First-principles data

mBJ run on SnSi3O8 (Cmmm) finished: calculated width of the largest electronic gap close to EF = 5.096 eV, calculated HOMO-LUMO energy gap ΔEHL = 5.096 eV
revTPSS run on monoclinic ordered Ge0.2Si0.8 (C2/m, No. 12) finished: calculated width of the largest electronic gap close to EF = 0.498 eV, calculated HOMO-LUMO energy gap ΔEHL = 0.498 eV; vs measured: Ge0.2Si0.8 (alloy, amorphous): optical gap = 1.62 eV (film, hydrogenated (a-Si1-xGex:H), glow discharge)
PW91 run on Tl2BiSbTe4 (P-1), Cd substituting for Tl, 1 in 8 finished: calculated width of the largest electronic gap close to EF = 0.372 eV, calculated HOMO-LUMO energy gap ΔEHL = 0.000 eV
PBE+rVV10L run on 2H-WSSe, neutral v_Se defect, 24-atom cell finished: calculated width of the largest electronic gap close to EF = 0.356 eV, calculated HOMO-LUMO energy gap ΔEHL = 0.356 eV; vs measured: WSSe (P3m1): optical gap = 1.89 eV (film, 1 layer, 4 K, reflectance contrast and photoluminescence)
HSEsol run on rhombohedral ordered Mg0.6Zn0.4O (R-3m, No. 166) finished: calculated width of the largest electronic gap close to EF = 3.928 eV, calculated HOMO-LUMO energy gap ΔEHL = 3.928 eV
PBE run on orthorhombic TaNbO5 (tantalum niobium oxide) (Pmn21, No. 31) finished: calculated width of the largest electronic gap close to EF = 2.199 eV, calculated HOMO-LUMO energy gap ΔEHL = 2.199 eV
optB88-vdW run on monoclinic Ga4AlP4As (Cm, No. 8), Si_Ga defect (site 1 of 4), 1 in 12 finished: calculated width of the largest electronic gap close to EF = 0.924 eV, calculated HOMO-LUMO energy gap ΔEHL = 0.000 eV
HSE06@PBE run on orthorhombic Al2GaP2As (Imm2, No. 44) finished: calculated width of the largest electronic gap close to EF = 2.094 eV, calculated HOMO-LUMO energy gap ΔEHL = 2.094 eV
PBEsol run on rhombohedral ordered In0.5Al1.5O3 (R3, No. 146), Zr_Al defect (site 1 of 3), 1 in 12 finished: calculated width of the largest electronic gap close to EF = 3.157 eV, calculated HOMO-LUMO energy gap ΔEHL = 0.000 eV
HSEsol run on BiSbSe3, As_Se defect (next to 3 Sb) in a sheet, 1 in 21 finished: calculated width of the largest electronic gap close to EF = 0.769 eV, calculated HOMO-LUMO energy gap ΔEHL = 0.095 eV, net spin magnetization integrated over the cell = 1 μB, largest atomic spin magnetic moment = 0.097 μB
PBE0@PBE run on monoclinic W4MoS5Se5 (Cm, No. 8) (remark: doubtful: the step to a band edge, which was taken from another method's bands, may not hold here) finished: calculated width of the largest electronic gap close to EF = 2.003 eV, calculated HOMO-LUMO energy gap ΔEHL = 2.003 eV
HSE06 run on Sb2Se2Te, Si_Sb defect (next to 6 Se) in a sheet, under -1.6% of biaxial strain in its plane, 12.5% Si finished: calculated width of the largest electronic gap close to EF = 0.316 eV, calculated HOMO-LUMO energy gap ΔEHL = 0.230 eV, net spin magnetization integrated over the cell = 0.999 μB, largest atomic spin magnetic moment = 0.169 μB
PBEsol run on spinel ZnGa2O4, neutral v_Zn defect, 28-atom cell finished: calculated width of the largest electronic gap close to EF = 2.384 eV, calculated HOMO-LUMO energy gap ΔEHL = 0.000 eV
r2SCAN0 run on willemite-II Si3N4 (I-43d) finished: calculated width of the largest electronic gap close to EF = 6.670 eV, calculated HOMO-LUMO energy gap ΔEHL = 6.670 eV; vs measured: Si3N4 (amorphous): band gap = 5.0 eV (298 K)
r2SCAN run on triclinic BiSi15 (bismuth silicide) (P1, No. 1), far pair finished: calculated width of the largest electronic gap close to EF = 0.368 eV, calculated HOMO-LUMO energy gap ΔEHL = 0.000 eV
LDA run on MgZnSe2 (P3m1), neutral Zn vacancy, 36-atom cell (remark: doubtful: the moment doesn't fit the electron count, so bands are partly filled on this k-mesh) finished: calculated width of the largest electronic gap close to EF = 1.343 eV, calculated HOMO-LUMO energy gap ΔEHL = 0.000 eV
HSE06@PBE run on trigonal HfSnS4 (hafnium tin sulfide) (P3m1, No. 156), Zr_Hf defect, 1 in 4 finished: calculated width of the largest electronic gap close to EF = 2.040 eV, calculated HOMO-LUMO energy gap ΔEHL = 2.040 eV
HSE06 run on tetragonal Ti2Pt2GeSi (P-4m2, No. 115), neutral v_Ti defect (site 1 of 2), under -0.75% of biaxial strain in the (001) plane, 48-atom cell finished: calculated width of the largest electronic gap close to EF = 0.540 eV, calculated HOMO-LUMO energy gap ΔEHL = 0.000 eV, largest atomic spin magnetic moment = 0.131 μB
PBE0 run on TiSiC2 (P3m1), neutral C vacancy (next to 3 Si and 1 Ti), under -1.5% of biaxial strain in the (0001) plane (on the ordered crystal's own axes), 32-atom cell finished: calculated width of the largest electronic gap close to EF = 0.644 eV, calculated HOMO-LUMO energy gap ΔEHL = 0.000 eV
r2SCAN+rVV10 run on layered alpha-LiAlO2 finished: calculated width of the largest electronic gap close to EF = 7.517 eV, calculated HOMO-LUMO energy gap ΔEHL = 7.517 eV
HSE03 run on AlCu2GaO4 (P-3m1) finished: calculated width of the largest electronic gap close to EF = 2.696 eV, calculated HOMO-LUMO energy gap ΔEHL = 2.696 eV; vs measured: CuAl0.5Ga0.5O2 (alloy, R-3m): band gap = 2.84 eV (optical absorption)
HSEsol run on beta-Ge3N4 (P63/m, No. 176), Al_Ge defect, 16.7% Al finished: calculated width of the largest electronic gap close to EF = 2.554 eV, calculated HOMO-LUMO energy gap ΔEHL = 0.000 eV
HSE06 run on SiC (I-4m2), under -1.2% of biaxial strain in the (001) plane finished: calculated width of the largest electronic gap close to EF = 2.144 eV, calculated HOMO-LUMO energy gap ΔEHL = 2.144 eV; vs measured: unstrained SiC (2H, P63mc): band gap = 3.3 eV
PBE0@PBE run on rhombohedral CdInAlO4 (cadmium indium aluminum oxide) (R3m, No. 160), Ga_Al defect, 1 in 4 finished: calculated width of the largest electronic gap close to EF = 3.090 eV, calculated HOMO-LUMO energy gap ΔEHL = 3.090 eV
HSE06 run on KCl (potassium chloride) finished: calculated width of the largest electronic gap close to EF = 6.287 eV, calculated HOMO-LUMO energy gap ΔEHL = 6.287 eV; vs measured: band gap = 8.5 eV (rock-salt, approximate)
PBE run on trigonal ScCu2GaO4 (scandium copper gallium oxide) (P-3m1, No. 164) finished: calculated width of the largest electronic gap close to EF = 0.885 eV, calculated HOMO-LUMO energy gap ΔEHL = 0.885 eV
r2SCANh run on h-ScN (P63/mmc, No. 194), Sb_N defect, 1 in 16 finished: calculated width of the largest electronic gap close to EF = 0.903 eV, calculated HOMO-LUMO energy gap ΔEHL = 0.903 eV; vs measured: undoped ScN (Fm-3m): band gap = 0.9 eV
MS2 run on wurtzite BP (P63mc, No. 186) finished: calculated width of the largest electronic gap close to EF = 1.508 eV, calculated HOMO-LUMO energy gap ΔEHL = 1.508 eV; vs measured: BP (adamantine, F-43m): band gap = 2.0 eV (300 K)
HSE06 run on triclinic ordered Sn0.25Si0.25Ge0.5 (P1, No. 1) finished: calculated width of the largest electronic gap close to EF = 0.770 eV, calculated HOMO-LUMO energy gap ΔEHL = 0.770 eV
GLLB-SC run on rhombohedral ordered Ge0.7Si0.3 (R3m, No. 160) finished: calculated width of the largest electronic gap close to EF = 0.636 eV, calculated HOMO-LUMO energy gap ΔEHL = 0.636 eV
HSE06 run on rhombohedral MgCd2ZnSe4 (magnesium cadmium zinc selenide) (R3m, No. 160), As_Se defect (next to 3 Cd and 1 Mg), 6.25% As (remark: doubtful) finished: calculated width of the largest electronic gap close to EF = 1.447 eV, net spin magnetization integrated over the cell = 0.000 μB, largest atomic spin magnetic moment = 0.000 μB
PBE run on NaCl-type TlBr, neutral H_i defect, 32-atom cell finished: calculated width of the largest electronic gap close to EF = 1.183 eV, calculated HOMO-LUMO energy gap ΔEHL = 1.183 eV; vs measured: undoped TlBr (CsCl type, Pm-3m): band gap = 2.68 eV